SevenNet-l3i5 (machine-learned potential) predicts that Au2Sc (Fd-3m, cubic) (remark: without LO-TO splitting) has a highest Γ-point phonon frequency of 208 cm^-1.

r²SCAN+D3(BJ) gives beta-Ge3N4 (biaxially strained by +3% in the (0001) plane) (remark: without LO-TO splitting) a highest Γ-point phonon frequency of 870 cm^-1. Experimentally, unstrained Ge3N4 (Fd-3m) has a highest zone-centre phonon of 856 cm⁻¹ (powder, Raman spectroscopy).

PET-OMat-S (machine-learned potential) predicts that NdSn2Pb (P4/mmm) (remark: without LO-TO splitting) has a highest Γ-point phonon frequency of 119 cm^-1.

DFT (r2SCAN) gives wurtzite GaSb (P6_3mc, hexagonal) (-2.4% axial strain in the [11-20] direction) (remark: without LO-TO splitting) a highest Γ-point phonon frequency of 232 cm^-1. Measurements on GaSb (F-43m) find a highest zone-centre phonon of 226 cm⁻¹ (by Raman scattering, on a bulk sample).